{"compound": "Sr₂PI", "space_group": "R3̄m", "method": "PET-OMAD-S (machine-learned potential)", "mean atomic volume [Å^3/atom]": 33.3}
{"compound": "Hf-Au compound Hf₂Au", "space_group": "I4/mmm", "method": "LDA", "mean atomic volume [Å^3/atom]": 19.2, "experiment": "volume 20.19 Å³/atom (diffraction)"}
{"compound": "rutile tin dioxide", "system": "biaxially strained by +0.75% in the (001) plane", "method": "PBEsol", "mean atomic volume [Å^3/atom]": 12.3, "experiment": "unstrained SnO2 (P42/mnm): volume 11.91 Å³/atom (diffraction)"}
{"compound": "Rh-Pt compound Rh₃Pt", "space_group": "P6̄m2", "method": "PET-OMAD-S (machine-learned potential)", "mean atomic volume [Å^3/atom]": 13.9}